First-principles data

PBEsol run on Ga5Sc4Si3 (Cm) finished: volume = 17.2 Å³/atom
PBEsol run on monoclinic Cu2GeS3 (Cc), -1.5% biaxial strain in the (001) plane finished: calculated band gap = 0.19 eV; vs experiment: unstrained Cu2GeS3 (Cc): band gap 1.59 eV (exciton photoluminescence)
HISS run on SrBa3Si2S8 (C2) (remark: doubtful) finished: hole mass (harmonic mean over directions) = 1.371 m_e
HSE06 run on TaHfScO6 (P42nm) finished: calculated band gap = 5.11 eV
r²SCAN run on GaIr3Lu2 (R-3m) finished: energy of formation = -0.93 eV/atom
optPBE-vdW run on inverse perovskite SnSr3O, uniaxial [001] strain of +0.8% (remark: without LO-TO splitting) finished: top optical phonon = 250 cm-1
SevenNet-0 (machine-learned potential) run on Co3Hf5 (P4/mmm) finished: lowest optical phonon at the zone centre (negative if imaginary) = 29.78 cm⁻¹
LDA run on ThNBr (P4/nmm), -1.5% biaxial (001) strain at constant perpendicular cell length (remark: doubtful: it relaxed to a cell whose proportions differ from the given one's by over 8%) finished: energy relative to the unstrained cell = 7.515 meV/atom, mean in-plane stress, positive in tension = -4.167 GPa
MACE-MPA-0 (machine-learned potential) run on Sn2SiGeSe6 (R3) finished: volume = 25.5 Å³/atom
HSE12s run on Sc3AlN4 (I4/mmm) finished: calculated band gap = 1.58 eV
LAK run on RuMn3 (Pm-3m) (remark: doubtful: a missing or small moment may come from starting with too little spin, or none) finished: energy of formation = 0.93 eV/atom
r²SCAN+SOC run on BiMgAg (C2/m) finished: density of states within about 0.2 eV of the Fermi level = 0.086 states/eV per atom